1. orthorhombic V2BC (#63): r2SCAN ρ 5.69 g cm⁻³, energy above the convex hull of competing phases 44 meV atom⁻¹, atomisation energy per atom 6.51 eV atom⁻¹, DOS at E_F 0.49 per eV per atom
2. TiMnAs (Pnma): r2SCAN ρ 6.74 g cm⁻³, atomisation energy per atom 4.35 eV atom⁻¹, DOS at E_F 0.258 per eV per atom
3. orthorhombic silver indium sulfide: r2SCAN+rVV10 magnetic moment per atom 0.00 μ_B/atom
4. tetragonal BaRu2S2 (#139): r2SCAN magnetic moment per atom 0.00 μ_B/atom
5. SrPtAl2Si (I4mm): PBE magnetic moment per atom 0.00 μ_B/atom
6. half-Heusler LiAlSn (#216): HSE06 calculated direct band gap 1.71 eV
7. trigonal K4(SO4)Te (#156): r2SCAN+rVV10 volume per atom 21.6 A^3/atom
8. hexagonal ReCo2Pd2 (#194), double counting: fixed, kelvin: 600: PBEsol+DMFT at 600 K with a fixed double counting magnetic-ion contribution to the states at the poorer edge of the DMFT gap (0 if there is no gap or a wide band sets it) 0.0 %
9. monoclinic dibarium ferrite (#15): r2SCAN formation energy from the elements -2.27 eV atom⁻¹
10. hexagonal NbVNi2Sn2 (#194): r2SCAN volume per atom 15.7 A^3/atom
11. orthorhombic U6Se5S7 (#38): r2SCAN (remark: the magnetic order is undecided) maximum local magnetic moment 1.95 μB, spontaneous magnetization 0.35 T, absolute value of the spin polarization at E_F 100 %
12. cubic TiB12 (#225): PBE ρ 2.97 g cm⁻³, energy above the convex hull of competing phases 149 meV atom⁻¹, atomisation energy per atom 6.27 eV atom⁻¹, DOS at E_F 0.14 per eV per atom
13. orthorhombic Co3O2(BO3) (#55): r2SCAN+U ρ 5.36 g cm⁻³, energy above the convex hull of competing phases 27 meV atom⁻¹
14. tetragonal TbCoGa5 (#123): PBE formation energy from the elements -0.46 eV atom⁻¹
15. Nd2AlO3N (I4mm): PBE (remark: 4f levels left out) calculated direct band gap 1.11 eV
16. Li4SiO4 (I41/amd): HSE06 calculated E_gap 6.62 eV
17. delafossite AgRhO2 (#166): r2SCAN bulk modulus B 164 GPa
18. (H3O)2Sr(SO4)2 (P-3): r2SCAN+rVV10 volume per atom 9.9 A^3/atom
19. tetragonal NaCuSnTe2 (#129): r2SCAN+rVV10 formation energy from the elements -0.43 eV atom⁻¹
20. K2CuMnF6 (Cmc21): r2SCAN+U ρ 3.72 g cm⁻³
21. Rh5In6 (P4/mmm): PBE bulk modulus B 131 GPa
22. trigonal BaSr2HfB2O8 (#164): HSE06 formation energy from the elements -2.99 eV atom⁻¹
23. tetragonal lithium borohydride (#137): r2SCAN+D4 magnetic moment per atom 0.00 μ_B/atom
24. trigonal CsMn2Sb2 (#164): r2SCAN ρ 4.98 g cm⁻³, energy above the convex hull of competing phases 56 meV atom⁻¹, atomisation energy per atom 2.80 eV atom⁻¹, DOS at E_F 0.31 per eV per atom
25. hexagonal ScPtIn (#189): PBE bulk modulus B 109 GPa
26. scheelite-type strontium molybdate (#88): r2SCAN+rVV10 volume per atom 14.4 A^3/atom; vs lab value: volume 14.64 Å³/atom (298 K, diffraction)
27. orthorhombic CaFe2Se4 (#65): r2SCAN magnetic moment per atom 0.00 μ_B/atom
28. hexagonal CeZrCSe (#186): PBE formation energy from the elements -1.07 eV atom⁻¹
29. NiMnSO5 (C2/c): a learned potential, on a structure that the potential relaxed and DFT didn't equilibrium volume V_0 from ML force field relaxation only (no DFT relaxation) 11.36 A^3/atom, MLIP formation energy (MLIP-relaxed structure, no DFT relaxation) -1.641 eV atom⁻¹, energy relative to competing phases from a machine-learning potential, on a geometry optimized with the potential but not with DFT 90 meV atom⁻¹
30. MnCoGe2 (P21): r2SCAN volume per atom 13.0 A^3/atom
31. trigonal Li2HfN2 (#164): r2SCAN+rVV10 ρ 7.46 g cm⁻³, energy above the convex hull of competing phases -112 meV atom⁻¹, atomisation energy per atom 5.30 eV atom⁻¹
32. trigonal Ge2As2Te5 (#164): HSE06 with spin-orbit coupling HSE06 direct–fundamental gap difference including SOC 0.05 eV, decrease in the HSE06 bandgap on including SOC 0.10 eV